First-principles data

With HSE06, we obtain for Cu3AsSe4 (space group Pmn2_1, no. 31) a calculated band gap of 0.16 eV. Experiment gives Cu3AsSe4 (I-42m) a band gap of 0.88 eV (298 K).

With HSE06, we obtain for Y4C7 (space group P2_1/c, no. 14) a calculated band gap of 1.19 eV.

With r²SCAN, we obtain for BeSiSb2 (space group I-42d, no. 122) a calculated band gap of 0.64 eV.

Calculations on Tl2ThTe3 (space group C2/m, no. 12) with HSE06 yield a calculated band gap of 1.75 eV.

Calculations on PdCu4 (space group P4_2/m, no. 84) with r²SCAN yield a calculated band gap of 0.00 eV.

With G0W0 with spin-orbit coupling, we obtain for Y6TeO12 (space group R-3, no. 148) a calculated band gap of 5.56 eV.

With r²SCAN, we obtain for Sc2UO6 (space group P321, no. 150) a calculated band gap of 2.17 eV.

With r2SCAN+U, we obtain for Cu2CoSiO5 (space group C2/c, no. 15) a calculated band gap of 1.03 eV.

With r2SCAN+rVV10, we obtain for Ca2In2SeS4 (space group P-3m1, no. 164) a calculated band gap of 0.61 eV.

With HSE06, we obtain for BaCdF4 (space group I4_1/amd, no. 141) a calculated band gap of 6.31 eV.

With HSE06, we obtain for monoclinic WO3 (space group P2_1/c, no. 14) a calculated band gap of 2.93 eV. In experiments on it, the band gap is 2.8 eV (n-type).

Calculations on Al2SeS2 (space group I41md) with HSE06 yield a calculated band gap of 3.86 eV.

With r2SCANh, we obtain for Ti2SnO6 (space group P-421m) a calculated band gap of 3.30 eV.

Calculations on Nb2Pd3Se8 (space group Pbam, no. 55) with HSE06 yield a calculated band gap of 1.01 eV.

Calculations on AgGaSnS4 (space group I-4, no. 82) with DD-RSH-CAM with spin-orbit coupling yield a calculated band gap of 3.14 eV.

Calculations on HfS3 (space group P21/m) with HSE06 yield a calculated band gap of 1.99 eV. Experimentally, it has an optical gap of 2.8 eV (ZrSe3 type, optical absorption).

With HSE06, we obtain for CaSe (space group P6_3/mmc, no. 194) a calculated band gap of 3.40 eV. As measured, CaSe (phase not stated) has a band gap of 3.85 eV (2 K, indirect, X-Γ).

Calculations on Ag2CdSnTe4 (space group I-42m) with HSEsol yield a calculated band gap of 0.57 eV.

Calculations on Sr3V2O8 (space group R-3m, no. 166) with HSE06 yield a calculated band gap of 5.40 eV. When it is measured, the optical gap is 3.85 eV (rhombohedral, fundamental absorption boundary, optical absorption).

With HSE06, we obtain for La4Pt3Te (space group P6_3/mmc, no. 194) a calculated band gap of 0.00 eV.

Calculations on double perovskite Ba2InTaO6 with HSE06 yield a calculated band gap of 5.91 eV.

Calculations on Ga5As3Se3 (space group Pmm2, no. 25) with evGW0 yield a calculated band gap of 1.80 eV. In experiments on Ga2.5As1.5Se1.5 (alloy, sphalerite, F-43m), the band gap is 1.6 eV (conductivity and Hall vs temperature).

Calculations on CuAu-I ordered In0.5Ga0.5As with G0W0 with spin-orbit coupling yield a calculated band gap of 0.60 eV. When In0.5Ga0.5As (alloy, F-43m) is measured, the band gap is 0.75 eV.

Calculations on scheelite-type YAsO4 with HSE06 yield a calculated band gap of 6.18 eV.

Calculations on chalcopyrite CdSiAs2 (space group I-42d, no. 122) with DD-RSH-CAM with spin-orbit coupling yield a calculated band gap of 1.55 eV. When CdSiAs2 (I-42d) is measured, the band gap is 1.6 eV (chalcopyrite, 298 K).

Calculations on ZrSnTe4 (space group Cmc2_1, no. 36) with HSE06 yield a calculated band gap of 0.62 eV.

With HSE06, we obtain for SrB4O7 (space group Pmn2_1, no. 31) a calculated band gap of 9.30 eV. Experimentally, SrB4O7 (Pmn21) has an optical gap of 10.33 eV (orthorhombic Pmn21, optical absorption edge).

With DD-r2SCANH with spin-orbit coupling, we obtain for AlSe (space group R3m, no. 160) a calculated band gap of 2.31 eV.

With r2SCAN+rVV10, we obtain for K5CoO2Se (space group P4/mmm, no. 123) a calculated band gap of 0.78 eV.

With HSE06, we obtain for ordered Hg0.2Cd0.8S (space group I-4m2, no. 119) a calculated band gap of 1.68 eV.

With HSE06, we obtain for BiZrRuO6 (space group P312) a calculated band gap of 1.49 eV.

With HSE06, we obtain for CoScTe (space group F-43m, no. 216) a calculated band gap of 1.29 eV.